At the r²SCAN level, Mg$_{3}$V$_{2}$O$_{5}$ (magnesium vanadium oxide) (space group #166) shows a max. atomic moment of 2.13 μB, a magnetization of 0.00 T and a lowest energy among non-FM spin configurations, referenced to FM of -324 meV per magnetic atom.
At the r²SCAN level, CdSiN$_{2}$ (space group #33) shows a ρ$_{calc}$ of 5.90 g/cm³, a formation energy with respect to competing phases of 17 meV per atom and an E$_{coh}$ of 4.56 eV atom⁻¹.
According to GGA-PBE, MoV$_{4}$BC$_{4}$ (space group #63) (no spin) has a ΔE$_{f}$ of -0.46 eV atom⁻¹.
According to GGA-PBE, Ti$_{5}$P$_{3}$ (titanium phosphide) (space group #193) has a total magnetic moment per atom of 0.00 Bohr magnetons per atom.
According to GGA-PBE, NaLiBeCl$_{4}$ (sodium lithium beryllium chloride) (space group #82) has a ρ$_{calc}$ of 1.66 g/cm³, a formation energy with respect to competing phases of 12 meV per atom and an E$_{coh}$ of 3.43 eV atom⁻¹.
According to r2SCANh, Na$_{2}$Cd$_{4}$S$_{5}$ (sodium cadmium sulfide) (space group #156) has a computed direct band gap of 2.10 eV, a ρ$_{calc}$ of 4.15 g/cm³ and a formation energy with respect to competing phases of 35 meV per atom.
At the r²SCAN level, Si2O3F2 (space group I-42d) shows a computed band gap E$_{g}$ of 7.18 eV.
At the r²SCAN level, Y$_{2}$Au$_{4}$InSn intermetallic (space group #166) shows a total magnetic moment per atom of 0.00 Bohr magnetons per atom.
At the r²SCAN level, TlMnTe$_{2}$ (thallium manganese telluride) (space group #166) shows a formation energy with respect to competing phases of -3 meV per atom and a N(E$_{F}$) of 0.40 per eV per atom.
According to r²SCAN, Ba$_{4}$Pa$_{2}$O$_{9}$ (barium protactinium oxide) (space group #5) (no spin) has a ρ$_{calc}$ of 7.01 g/cm³ and an E$_{coh}$ of 6.57 eV atom⁻¹.
At the optB86b-vdW level, 1T-RhTe2 (space group P-3m1) shows a computed band gap E$_{g}$ of 0.00 eV. In experiments on RhTe2 (Pa-3), the band gap is 0 eV (a metal, no gap).
At the GGA-PBE level, K2PtCl6-type rubidium hexachloroplumbate shows a volume per atom of 32.8 A^3/atom. When it is measured, the volume is 29.63 Å³/atom (diffraction).
According to r²SCAN, Ta$_{5}$Ni$_{2}$Ge$_{3}$ (tantalum nickel germanide) (space group #127) has a ρ$_{calc}$ of 13.37 g/cm³, a formation energy with respect to competing phases of 163 meV per atom, an E$_{coh}$ of 6.33 eV atom⁻¹ and a N(E$_{F}$) of 0.48 per eV per atom.
According to HSEsol, AgRbBrCl$_{2}$ (space group #87) has a computed band gap E$_{g}$ of 0.00 eV.
At the r²SCAN level, KHg3 (space group Fm-3m) (no spin) shows a volume per atom of 29.5 A^3/atom.
According to G0W0@r2SCAN (with r2SCAN's spin-orbit coupling added), Cs2BiF5 (space group I4mm) has a computed lowest direct G₀W₀ quasiparticle gap including SOC of 8.02 eV and a computed G₀W₀+SOC gap difference E$_{g}$(direct) − E$_{g}$(fundamental) of 0.11 eV.
At the r²SCAN level, NiPt$_{2}$Zn intermetallic (space group #139) shows a ΔE$_{f}$ of -0.38 eV atom⁻¹.
According to r2SCAN+rVV10, CsCuO$_{2}$ (cesium copper oxide) (space group #227) has a total magnetic moment per atom of 0.04 Bohr magnetons per atom.
At the r²SCAN level, LiScHfS$_{3}$ (lithium scandium hafnium sulfide) (space group #156) shows a ΔE$_{f}$ of -1.84 eV atom⁻¹.
At the r²SCAN level, Ta$_{4}$NiP (tantalum nickel phosphide) (space group #124) shows a ρ$_{calc}$ of 14.61 g/cm³, a formation energy with respect to competing phases of 46 meV per atom, an E$_{coh}$ of 7.15 eV atom⁻¹ and a N(E$_{F}$) of 0.65 per eV per atom.
According to r2SCAN+rVV10, CuPN2 (space group I-42d) has a ρ$_{calc}$ of 5.36 g/cm³, a formation energy with respect to competing phases of -14 meV per atom and an E$_{coh}$ of 4.64 eV atom⁻¹.
According to r2SCAN+U, Sr$_{2}$MnHfO$_{6}$ (strontium manganese hafnium oxide) (space group #87) has a ρ$_{calc}$ of 6.83 g/cm³ and a formation energy with respect to competing phases of -2 meV per atom.
At the r²SCAN level, Li$_{6}$Mn$_{4}$O$_{7}$ (lithium manganese oxide) (space group #146) shows a ρ$_{calc}$ of 3.49 g/cm³, a formation energy with respect to competing phases of 50 meV per atom and an E$_{coh}$ of 4.40 eV atom⁻¹.
At the GGA-PBE level, LaCuSi (lanthanum copper silicide) (space group #194) shows a volume per atom of 21.6 A^3/atom. In the lab, it shows a volume of 21.41 Å³/atom (diffraction).
At the r²SCAN level, Ba2BiNpO6 (space group C2/m) shows a max. atomic moment of 1.85 μB, a magnetization of 0.00 T and a lowest energy among non-FM spin configurations, referenced to FM of -5 meV per magnetic atom.
According to r2SCAN+U+rVV10, BeMnO$_{2}$ (beryllium manganese oxide) (space group #115) has a total magnetic moment per atom of 0.00 Bohr magnetons per atom.
At the GGA-PBE level, Li2YSi2 (space group I4/mmm) shows a total magnetic moment per atom of 0.00 Bohr magnetons per atom.
At the r²SCAN level, NaMn7O12 (space group Im-3) shows a ρ$_{calc}$ of 5.13 g/cm³, an E$_{coh}$ of 4.96 eV atom⁻¹ and a N(E$_{F}$) of 0.20 per eV per atom.
At the GGA-PBE level, sodium peroxide (Na$_{2}$O$_{2}$) (space group #64) shows a volume per atom of 13.5 A^3/atom. As measured, Na2O2 (P-62m) has a volume of 12.48 Å³/atom (diffraction).
According to r²SCAN, OsNaAsO$_{6}$ (space group #149) has a total magnetic moment per atom of 0.00 Bohr magnetons per atom.
At the r²SCAN level, Rb$_{2}$Si$_{4}$O$_{9}$ (space group #166) shows a volume per atom of 13.2 A^3/atom.
According to GGA-PBE, UNTe (space group #129) has a volume per atom of 21.2 A^3/atom. In the lab, UNTe (P4/nmm) shows a volume of 19.60 Å³/atom (diffraction).